DFT results

ordered Cs₀.₅Rb₀.₅ZnP (112̄0) [#164], film 8.1 angstroms in thickness by r²SCAN+D3(BJ)-ATM => ionization potential 3.45 eV
Hg₂CdSeTe₂ (0 1 0) [#36], film 11.7 angstroms in thickness by r²SCAN+D4 => ionization potential 5.35 eV
palladium(II) metaarsenate (PdAs₂O₆) [#162], (112̄0)-oriented surface, film 7.4 angstroms in thickness by r2SCAN => ionization potential 6.79 eV
SrBaNCl (112̄0) [#160], film 7.9 angstroms in thickness by PBEsol => ionization potential 2.35 eV
FeCa₃N₃ (0 1 0) [#63], film 9.9 angstroms in thickness by r2SCAN => ionization potential 2.06 eV
silver antimony disulfide (AgSbS₂) [#13], (0 0 1)-oriented surface, film 10.8 angstroms in thickness by SCAN => ionization potential 5.59 eV
cadmium(II) selenide (CdSe) [#136], (0 0 1)-oriented surface, film 6.5 angstroms in thickness by N12 => ionization potential 5.29 eV [lab value: CdSe (P63mc): ionisation energy 6.6 eV (photoemission threshold)]
Ba2AlSiP [P21/m], (010) surface, 4.3 Å film by r2SCAN => ionization potential 2.09 eV
Cd₂MgO₃ (0 1 0) [#9], film 5.2 angstroms in thickness by LDA => ionization potential 5.83 eV
chalcopyrite silver indium diselenide (1 1 0) [#122], film 10.7 angstroms in thickness by r2SCAN => ionization potential 5.88 eV
CoC₄N₂H₄Cl₂, neutral C vacancy in a sheet, 26-atom simulation cell by HSE06 (remark: doubtful) => ionization potential 6.30 eV
SrSiAs₂, (110) thin film, ~10 Å thick, indexed on the ordered crystal's axes, outermost As replaced by Bi by WC => ionization potential 4.19 eV